Computed values

AlB5N3P3 in Amm2, no. 38, at 6 GPa by r2SCAN+rVV10 => volume per atom 11 A^3/atom
Al2PSb in P-4m2, no. 115 by PBEsol => volume per atom 25 A^3/atom
Sc6InN7 in R-3m, no. 166 by PBEsol => volume per atom 11 A^3/atom
ScYO3 in R32, no. 155 by MACE-MPA-0 (machine-learned potential) => volume per atom 13 A^3/atom
Si3P4 in P6_3/m, no. 176, at 3 GPa by PET-OMat-S (machine-learned potential) => volume per atom 21 A^3/atom
Ga8Te3Se3S2 in Cm, no. 8 by SevenNet-0+D3(BJ) (machine-learned potential) => volume per atom 26 A^3/atom
InYAlN3 in P2_1, no. 4 by PET-OMat-S+D3(BJ) (machine-learned potential) => volume per atom 14 A^3/atom
BaSrBi in Imm2, no. 44 by PET-OMat-S (machine-learned potential) => volume per atom 44 A^3/atom
MnV2O6 in C2/c by PBE+U => volume per atom 15 A^3/atom; vs measured: MnV2O6 (C2/m): volume 11.39 Å³/atom (diffraction)
In6PAs3Sb2 in P3m1, -2.4% biaxial strain in the (0001) plane by r2SCAN => volume per atom 24 A^3/atom
Na3AsP2H18 in P-3m1, no. 164, +0.75% biaxial strain in the (10-10) plane by PBE => volume per atom 9 A^3/atom
zinc-blende SnGe by PET-OMAD-S (machine-learned potential) => volume per atom 29 A^3/atom
AgCrS2 in R3m, no. 160, +1% uniaxial strain along [0001] by PET-OMat-S (machine-learned potential) => volume per atom 19 A^3/atom; vs measured: unstrained AgCrS2 (R3m): volume 17.93 Å³/atom (4 K, diffraction)
RbNa5S6 in Amm2, -1.5% biaxial strain in the (010) plane by PET-OMat-S+D3(BJ) (machine-learned potential) => volume per atom 23 A^3/atom
WMoO6 in P2_1, no. 4, +2% biaxial strain in the (001) plane by PBEsol => volume per atom 14 A^3/atom
Ti2HfCN2 in I4mm, no. 107, -2.4% biaxial strain in the (001) plane by PET-MAD-S 1.6 (machine-learned potential) => volume per atom 10 A^3/atom